W2Co3NiSi6 [R3m]; MACE-MPA-0 (machine-learned potential); elastic stiffness c44 73.45 GPa; νH 0.348; polycrystalline longitudinal sound velocity 5.838 km/s; polycrystalline transverse sound velocity 2.820 km/s; Debye temperature from elastic wave velocities 394.7 K
LaPdInGa2 [Imm2], +3% biaxial strain in the (100) plane; GAM; average DOS within approximately ±0.2 eV of the Fermi level 0.591 states/eV per atom
Rb2SI4 [I4/mmm], on the lattice of Rb2SBr4; r2SCAN; calculated energy gap 1.21 eV
NbWRuNi5 [Pmm2], -2% biaxial strain in the (001) plane; PET-OMat-S (machine-learned potential); cell volume per atom 12.4 Å³ per atom
PSb2Te4 [R-3m]; LDA; elastic stiffness c33 67.50 GPa; elastic stiffness c44 27.35 GPa; νH 0.378; polycrystalline longitudinal sound velocity 3.292 km/s; polycrystalline transverse sound velocity 1.459 km/s; Debye temperature from elastic wave velocities 160.6 K
copper aluminium ditelluride (CuAlTe2) [Pmn2_1]; r2SCAN; cell volume per atom 27.6 Å³ per atom
rhombohedral barium bismuth oxide; AM05; calculated Eg (direct) 1.279 eV
Be8HfNb3 [Fmmm]; r²SCAN+SOC; average DOS within approximately ±0.4 eV of the Fermi level 0.376 states/eV per atom
Fe2Co3Cu3 [P-4m2], +2% uniaxial strain along [110]; EAM (force field); ΔE vs. the undeformed cell 1.514 meV/atom; axial stress under uniaxial loading (tensile positive) 1.850 GPa
LiYTi2O6 [R3], +1% uniaxial strain along [11-20], other dimensions held; HSE06; calculated Eg (direct) 4.850 eV; ΔE vs. the undeformed cell 0.632 meV/atom; axial stress under uniaxial loading (tensile positive) 2.678 GPa
NbIr [Pnma]; PET-OMat-S (machine-learned potential); cell volume per atom 16.4 Å³ per atom; vs measured: NbIr (P4/mmm): volume 15.67 Å³/atom (diffraction)
SrMgNiPdSi2 [P2/m]; PET-OMat-S (machine-learned potential); E_form -0.58 eV/atom
YFe2GeP [I4mm], -1.2% uniaxial strain along [110]; AM05; average DOS within approximately ±0.2 eV of the Fermi level 0.592 states/eV per atom
La2Pt3ZnSn4 [P-4m2], +1.5% biaxial strain in the (001) plane; SevenNet-l3i5 (machine-learned potential); ΔE vs. the undeformed cell 1.557 meV/atom; average of the two in-plane principal stresses (tension taken as positive) 0.703 GPa
CdZn5STe3Se2 [Pm]; TASK; calculated Eg (direct) 2.056 eV
InSbS2 [R3m], +0.75% biaxial strain in the (0001) plane; HSE06; calculated Eg (direct) 0.858 eV; directionally averaged hole effective mass (harmonic mean) 0.476 m0